Simulation summary

Li2TiWO6 in No. 146 by MS2 -> computed Eg (direct) 3.927 eV
lead(II) oxide (PbO) in No. 225 by rev-vdW-DF2 -> V/N 17.8 Å3/atom; vs measured: PbO (P4/nmm): volume = 19.88 Å³/atom (300 K, diffraction)
Zn2SeTe in No. 156 by LAK -> orientationally averaged effective hole mass (harmonic average) 0.294 m_0
lutetium niobate (LuNbO4) in No. 115 by revPBE -> V/N 11.9 Å3/atom
GaAlP2 in R3m, +4.5% biaxial strain in the (0001) plane by DFT-PBEsol -> a-axis length 4.031 Å, length of lattice vector c 18.50 Å, ρ_calc 3.037 g/cm^3, ⟨dNN⟩ 2.368 Å, distance from gallium to the closest atom in its first coordination shell 2.368 Å, longest Ga bond length in the first coordination shell 2.437 Å
iron monoboride (FeB) in No. 62, under uniaxial strain of +1.2% in the [010] direction by WC -> net magnetic moment μ 0.55 μ_B/atom; vs measured: unstrained FeB (Pnma): saturation moment per atom = 0.56 μB (extrapolated to 0 K)
W2MoSi6 in No. 21, at a pressure of 4 GPa by DFT-PBEsol -> a-axis length 4.550 Å, lattice constant b 7.888 Å, length of lattice vector c 6.559 Å, ρ_calc 8.920 g/cm^3, ⟨dNN⟩ 2.542 Å, distance from molybdenum to the closest atom in its first coordination shell 2.550 Å
PbCaRu2O6 in I-42m by SCAN -> net magnetic moment μ 0.07 μ_B/atom
α-tungsten trioxide in No. 129 by DFT-PBEsol (remark: doubtful) -> ⟨dNN⟩ 1.837 Å, min. NN distance for W 1.772 Å
MnFe2Pd4Pt5 in No. 25, under uniaxial strain of +1% in the [010] direction by CHGNet 0.3.0 (machine-learned potential) -> energy relative to the unstrained structure 0.228 meV atom⁻¹, uniaxial normal stress (compression negative) 0.406 GPa
wurtzite copper(I) chloride in No. 186, under uniaxial strain of +0.8% in the [1-100] direction by DFT (LDA) -> orientationally averaged effective hole mass (harmonic average) 0.690 m_0; vs measured: unstrained CuCl (F-43m): hole mass = 2 m_e (from emission band temperature shift, exciton-electron collision emission)
InAlO3 in No. 146 by PBEsol+D3 -> computed Eg (direct) 2.722 eV